DFT results

When WFe₂Be [Fm-3m] is calculated with PBE, the net spin moment is 0.00 μB/atom.
We ran PBE with spin-orbit coupling in second variation on Mn2RuPd4Pt5 [Cmmm] and found that its magneto-crystalline anisotropy coefficient K within GGA-PBE is 2.51 MJ/m³, its E_MCA per magnetic atom from DFT-PBE is 0.938 meV and its PBE orbital magnetic moment of the most magnetic atom is 0.020 μB.
When EuMn₂GeSi [I4mm] is calculated with r2SCAN, the shear modulus of elasticity is 56.7 GPa and the Young's modulus of elasticity is 134 GPa.
When ZrTaN2 [P63/mmc] is calculated with PBE, the mass per unit volume is 10.98 g cm⁻³, the decomposition energy (negative if stable) is 102 meV per atom, the cohesive energy per atom is 7.55 eV per atom and the N(E_F) is 0.47 per eV per atom.
We ran r2SCAN on LaMg₈Zn [C2/m] (spin polarization neglected) and found that its formation energy is -0.01 eV per atom.
When LiRh₂Al [Fm-3m] is calculated with r2SCAN, the net spin moment is 0.00 μB/atom.
We ran HSE06 on LiBeSb [F-43m] and found that its net spin moment is 0.00 μB/atom.
When CuMn₂F₆ [C2] is calculated with r2SCAN+U, the volume per atom is 12.4 Å³/atom.
We ran r2SCANh on chalcopyrite CuGaSe2 [I-42d] and found that its calculated E_g (direct) is 1.27 eV and its mass per unit volume is 5.56 g cm⁻³. In experiments on CuGaSe2 (I-42d), the band gap is 1.68 eV (chalcopyrite, 300 K) and the density is 5.57 g/cm³ (chalcopyrite, X-ray density, X-ray diffraction).
When BeNi2F9 [P1] is calculated with r2SCAN+U, the calculated band gap is 0.92 eV.
We ran HSE06 on wolframite-type MnReO₄ [P2/c] and found that its Heyd–Scuseria–Ernzerhof (HSE06) energy gap E_g is 0.68 eV.
We ran r2SCAN on CaPtSi₃ [I4mm] and found that its net spin moment is 0.00 μB/atom.
We ran r2SCAN+rVV10 on MnScSb₂O₆ [P1] and found that its mass per unit volume is 4.74 g cm⁻³, its decomposition energy (negative if stable) is 70 meV per atom and its cohesive energy per atom is 5.22 eV per atom.
We ran PBE on Y₃Co₄ [Cmcm] and found that its volume per atom is 18.4 Å³/atom.
We ran PBE on Rb₂Mn₅Te₆ [Cm] and found that its maximum on-site magnetic moment is 3.96 μB, its magnetisation μ_0M is 0.00 T and its energy advantage of parallel spin alignment over the best alternative arrangement is -380 meV per magnetic atom.
We ran HSE06 on ordered CaSe₀.₅S₀.₅ [R-3m] and found that its calculated band gap is 3.05 eV.
When InSiSe₃ [R-3] (orbitals: In Se Si) is calculated with r2SCAN+rVV10, the calculated ΔE (lowest direct gap − fundamental gap, free-standing 1L) is 0.16 eV, the ionisation energy of a free-standing layer is 6.22 eV, the ΔE_vac across an isolated layer is 0.00 eV, the calculated ΔE_g (free-standing 1L − bulk) is 0.66 eV and the net magnetic moment per unit area of a freestanding monolayer is 0 μB per nm².
We ran HSE06 on BiSeI [P4/nmm] and found that its calculated band gap is 0.23 eV. Experimentally, BiSeI (Pnma) has an optical gap of 1.28 eV (optical absorption).
When Gd₃Si₅B [P-62m] is calculated with PBE, the volume per atom is 18.0 Å³/atom.
When NdCu₂Ge₂ [I4/mmm] is calculated with PBEsol, the mass per unit volume is 8.13 g cm⁻³ and the N(E_F) is 0.25 per eV per atom.
We ran HSE06 on NaBaP [P-62m] and found that its calculated E_g (direct) is 1.56 eV.
When CuCrF₆ [P2₁/m] is calculated with r2SCAN+U, the formation energy is -2.37 eV per atom.
We ran the Bethe-Salpeter equation (on r2SCAN's bands) on tin tungstate [P2₁3] and found that its BSE binding energy of the lowest singlet exciton is 0.881 eV, its energy of the first bright exciton relative to the lowest singlet exciton is 15 meV, its splitting between the lowest singlet and the first non-dark singlet is 15 meV, its total oscillator strength f_tot of the first bright exciton is 0.62 per nm³, its oscillator strength of the first bright exciton along its strongest polarization direction is 0.6 per nm³ and its exciton singlet–triplet splitting is 258.0 meV.
When L21 Fe₂CrGa [Fm-3m] is calculated with PBEsol, the volume per atom is 11.0 Å³/atom. Experimentally, Fe2CrGa (Fm-3m) has a volume of 12.35 Å³/atom (diffraction).
We ran HSEsol on Li₂MgSnSe₄ [I-4] and found that its formation energy is -1.06 eV per atom.
We ran PBE on hexagonal GOS [P-3m1] and found that its mass per unit volume is 7.25 g cm⁻³, its decomposition energy (negative if stable) is -102 meV per atom and its cohesive energy per atom is 6.47 eV per atom. Experiment gives Gd2O2S (P-3m1) a density of 7.3 g/cm³ (Tb-activated phosphor).
When Fe₆Co₉Cu [P4/mmm] is calculated with r2SCAN, the maximum on-site magnetic moment is 3.04 μB, the magnetisation μ_0M is 2.16 T, the absolute spin polarisation at the Fermi level is 25 % and the energy advantage of parallel spin alignment over the best alternative arrangement is 89 meV per magnetic atom.
When Zr₂Nb₂Cu₃ [P6/mmm] is calculated with PBEsol, the volume per atom is 15.9 Å³/atom.
We ran HSE06 on CsBrF₂ [R-3m] and found that its calculated E_g (direct) is 4.97 eV.
When Zn₃MoN₄ [Pmn2₁] is calculated with r2SCAN, the volume per atom is 12.1 Å³/atom. When Zn3MoN4 (Pmn21) is measured, the volume is 12.33 Å³/atom (295 K, diffraction).
We ran r2SCAN+U on Cs₂FeF₇ [I4/mmm] and found that its mass per unit volume is 4.19 g cm⁻³ and its decomposition energy (negative if stable) is 51 meV per atom.
When NaHfON [R3m] is calculated with r2SCAN+rVV10, the net spin moment is 0.00 μB/atom.